formula & symmetry & case & method & remark & result & experimental value \\
\hline
CeCmO$_{4}$ & #123 & - & r2SCAN & - & calculated band gap 0.35 eV & - \\
Cu$_{12}$Ti$_{5}$O$_{16}$ & #197 & - & HSE06 & - & calculated band gap 3.36 eV & - \\
OsSb2 & Pnnm & - & r2SCAN & - & cell volume per atom 21.7 Å³/atom & volume 21.24 Å³/atom (298 K, diffraction) \\
LiSc$_{2}$O$_{3}$ & #12 & - & r2SCAN & - & crystallographic density D$_{x}$ 3.89 g cm⁻³; ΔE vs. competing phases 56 meV per atom; atomisation energy per atom 6.21 eV/atom; Fermi-level density of states 0.33 per eV per atom & - \\
DyPtAl(210) & #62 & - & r2SCAN & - & surface energy γ 1.38 J/m^2 & - \\
La$_{2}$MgO$_{4}$ & #138 & - & r2SCAN & - & cell volume per atom 13.8 Å³/atom & - \\
B$_{2}$OS$_{2}$ & #164 & - & HSE06 & - & total magnetic moment per atom 0.00 μ_B/atom & - \\
Ba$_{3}$Al$_{2}$Sb$_{4}$ & #62 & - & HSE06 & - & cell volume per atom 35.1 Å³/atom & - \\
MgAgSn & #216 & - & r2SCAN & - & energy width ΔE of the transparent range above the lowest plasmon resonance 0.00 eV; width of the photon-energy interval showing hyperbolic behaviour 0.00 eV; CIE 1976 a,b chroma 31; lightness L* 60; a* 2; CIELAB b* -31 & - \\
Mg$_{3}$InAsSe$_{3}$ & #160 & - & r2SCAN & - & total magnetic moment per atom 0.00 μ_B/atom & - \\
Cu$_{2}$In$_{2}$SnS$_{5}$ & #1 & - & r²SCAN+rVV10 & - & ΔH$_{f}$ -0.58 eV/atom & - \\
KAg$_{3}$Au$_{2}$(11$\bar{2}$0) & #191 & - & r2SCAN & - & surface energy γ 0.75 J/m^2 & - \\
MoTc4AlSi2 & I4/mcm & - & r2SCAN & - & ΔH$_{f}$ -0.35 eV/atom & - \\
TiFe$_{4}$Co$_{4}$ZnGa$_{2}$ & #119 & - & r2SCAN & - & total magnetic moment per atom 1.18 μ_B/atom & - \\
FeGaAl$_{2}$O$_{6}$ & #146 & temperature: 300, grain: 20 & r²SCAN+U & without scattering by spins & largest eigenvalue of κ$_{lat}$ (r2SCAN+U, phonon BTE, T = 300 K) 16.43 W/(m K); directionally averaged isotopically pure lattice thermal conductivity κ$_{lat}$ at 300 K from the Boltzmann transport equation with r²SCAN+U 15.64 W/(m K); BTE-calculated LTC along the a axis at 300 K using r2SCAN+U 15.13 W/(m K); κ$_{lat}$,b (300 K, BTE, r²SCAN+U) 15.13 W/(m K); c-axis lattice thermal conductivity at 300 K from the Boltzmann transport equation with r2SCAN+U 16.43 W/(m K) & - \\
Ir$_{2}$FeSn & #123 & - & r2SCAN & - & ΔH$_{f}$ -0.03 eV/atom & - \\
Ag$_{2}$CdBi & #25 & - & r²SCAN+rVV10 & - & ΔH$_{f}$ 0.08 eV/atom & - \\
MgZnAsI & #164 & temperature: 900, bands: hse06, carriers: electrons, doping: 19 & phonons at Γ and the response to a field (r²SCAN) & - & static relative permittivity supplied to AMSET 14.8; effective POP energy 30 meV & - \\
Mg$_{4}$Cu$_{15}$Ag$_{5}$CdZn$_{15}$ & #166 & - & r2SCAN & - & a* − b* 22 & - \\
Tl$_{2}$CuZnScTe$_{4}$ & #160 & - & HSE06 & - & calculated band gap 0.79 eV & - \\
Ba$_{2}$HfTiO$_{6}$ & #225 & - & r²SCAN with the gap of HSE06, with independent particles & - & highest principal refractive index n$_{max}$ (λ → ∞) 2.14; oscillator energy in the single-oscillator model of refractive index dispersion 8.3 eV & - \\
Sr$_{4}$Ga$_{8}$Ge$_{15}$(211) & #121 & - & r²SCAN+rVV10 & may be polar & surface energy γ 1.05 J/m^2 & - \\
ScIn3Ti2Se10 & C2/m & - & r²SCAN+rVV10 & - & ΔH$_{f}$ -1.03 eV/atom & - \\
Pd$_{2}$AgZn & #139 & - & r2SCAN & - & cell volume per atom 15.1 Å³/atom & - \\
NiIn2O4 & P4122 & - & r²SCAN+U & - & shear modulus μ 52 GPa; E-modulus 142 GPa & - \\
Cu$_{2}$CdO$_{4}$ & #88 & temperature: 300 & r2SCAN & - & largest eigenvalue of κ$_{lat}$ (r2SCAN, phonon BTE, T = 300 K) 10.58 W/(m K); isotopically pure average lattice thermal conductivity at 300 K (r2SCAN, BTE) 9.20 W/(m K); proportion of heat-carrying phonon scattering due to four-phonon interactions in an r2SCAN BTE calculation at 300 K 5.8 %; thermal-conductivity-weighted median phonon mean free path at 300 K from r2SCAN BTE calculations 47.7 nm; r2SCAN-BTE κ$_{l}$ ∥ a at 300 K 8.34 W/(m K); phonon thermal conductivity along b at 300 K from r²SCAN Boltzmann transport calculations 8.34 W/(m K) & - \\
PbZrO$_{3}$ & #161 & - & HSE06 & - & calculated band gap 4.07 eV & - \\
Be3As2 & P42/nmc & temperature: 300 & r2SCAN & - & phonon thermal conductivity along the c axis at 300 K from r2SCAN Boltzmann transport calculations 8.26 W/(m K) & - \\
Y$_{4}$BiMgSe$_{4}$ & #87 & - & r²SCAN+rVV10 & - & median-to-maximum ratio of the plasma frequencies along the three principal axes 0.66; planar-surface α$_{s}$ 56 %; visible light transmittance of a film 200 nm thick 3 %; −ε′/ε″ (555 nm) 0.00; reflectivity at 555 nm 16 %; polarization-dependent reflectance difference (555 nm) 12 points & - \\
SrTi$_{2}$SnO$_{6}$ & #107 & - & HSE06 & - & calculated band gap 2.11 eV & - \\
SrThAs$_{2}$(100) & #227 & - & r²SCAN+rVV10 & - & surface energy γ 0.77 J/m^2 & - \\
Ta$_{4}$GeC$_{3}$(10$\bar{1}$0) & #194 & - & r²SCAN+rVV10 & - & work function φ 3.74 eV & - \\